Simulation summary

1. ordered CuGa0.5Al0.5S2 (space group I-42m, tetragonal): DFT-LDA (remark: doubtful: it includes the strain energy of another functional's geometry) enthalpy of formation -0.80 eV/atom
2. CsRbSn2O3 (space group R-3m, rhombohedral): SevenNet-l3i5 (machine-learned potential) enthalpy of formation -1.42 eV/atom
3. LaSbO4 (space group Cmmm): DFT (PBEsol) enthalpy of formation -2.29 eV/atom
4. SrCd2Sn2 (space group I4/mmm, tetragonal): MACE-MPA-0 (machine-learned potential) enthalpy of formation -0.33 eV/atom
5. NbW4MoC6 (space group P-6m2): DFT (PBEsol) enthalpy of formation -0.24 eV/atom
6. Nb2O2IBr3 (space group P1): TM (remark: doubtful: it includes the strain energy of another functional's geometry) enthalpy of formation -1.69 eV/atom
7. BeInAlSe4 (space group I-4): DFT (r2SCAN) enthalpy of formation -0.88 eV/atom
8. In6Al2O (space group Fm-3m, cubic): SevenNet-0 (machine-learned potential) enthalpy of formation -0.03 eV/atom
9. MgScPtAg (space group F-43m): AM05 (remark: doubtful: it includes the strain energy of another functional's geometry) enthalpy of formation -0.68 eV/atom
10. ZrRuZnIn (space group F-43m): DFT (PBEsol) enthalpy of formation -0.22 eV/atom
11. AuAgCu (space group I4mm, tetragonal): DFT (PBEsol) enthalpy of formation -0.01 eV/atom
12. Ti7TaC4 (space group R3m, rhombohedral): DFT (r2SCAN) enthalpy of formation -0.77 eV/atom
13. AgTlSnF6 (space group P312, trigonal): SevenNet-l3i5 (machine-learned potential) enthalpy of formation -2.11 eV/atom
14. ScPb2TaO6 (space group Amm2, orthorhombic): SCAN (remark: doubtful: it includes the strain energy of another functional's geometry) enthalpy of formation -2.62 eV/atom
15. PrIrSi (space group P4/nmm, tetragonal): DFT (r2SCAN) (remark: doubtful: it relaxed to a cell whose proportions differ from the given one's by over 8%) enthalpy of formation -1.02 eV/atom
16. W8Al3B (space group P422, tetragonal): LAK (remark: doubtful: it includes the strain energy of another functional's geometry) enthalpy of formation 0.10 eV/atom
17. Ba6SSe3Te2 (space group C2/m, monoclinic): DFT (r2SCAN) enthalpy of formation -2.28 eV/atom
18. CaLaPdZn (space group F-43m, cubic): revTPSS enthalpy of formation -0.41 eV/atom
19. MgHfZrIn3 (space group I4/mmm, tetragonal): DFT (PBEsol) enthalpy of formation -0.22 eV/atom
20. NiCr2SnO6 (space group R3, rhombohedral): r2SCAN+rVV10 enthalpy of formation -2.02 eV/atom
21. AgAl3As2Te2 (space group P-4m2, tetragonal): PET-MAD-S 1.6 (machine-learned potential) enthalpy of formation -0.51 eV/atom
22. MgSc2In (space group P4/mmm): LAK (remark: doubtful: it includes the strain energy of another functional's geometry) enthalpy of formation -0.32 eV/atom
23. Ti2NbTe2 (space group I4/mmm): rVV10 enthalpy of formation -0.49 eV/atom
24. Rb2LiInBr2Cl4 (space group P-1): vdW-DF3-opt1 (remark: doubtful: it includes the strain energy of another functional's geometry) enthalpy of formation -1.78 eV/atom
25. ordered LiCdP0.5Sb0.5 (space group R3m, rhombohedral): TPSS (remark: doubtful: it includes the strain energy of another functional's geometry) enthalpy of formation -0.38 eV/atom
26. AuAsO4 (space group I-4, tetragonal): DFT (PBEsol) (remark: doubtful: two programs disagree under PBEsol) enthalpy of formation -0.72 eV/atom
27. Y2CoNiIn4 (space group Amm2, orthorhombic): PET-OMat-S (machine-learned potential) enthalpy of formation -0.39 eV/atom
28. ZrPd3 (space group I4/mmm): DFT (r2SCAN) enthalpy of formation -0.80 eV/atom; vs experiment: ZrPd3 (P63/mmc): formation enthalpy -338 kJ/mol, or -0.875 eV per atom
29. LaAg2Al3 (space group P6/mmm, hexagonal): DFT (PBEsol) enthalpy of formation -0.41 eV/atom
30. VZn2Al (space group P4/mmm, tetragonal): r2SCAN+SOC enthalpy of formation -0.19 eV/atom
31. ordered Ga0.25Al0.5In0.25As0.5P0.25Sb0.25 (space group Pm, monoclinic): DFT (r2SCAN) enthalpy of formation -0.41 eV/atom
32. Zr3Ti3CuSe2 (space group P-62m): rev-vdW-DF2 enthalpy of formation -0.71 eV/atom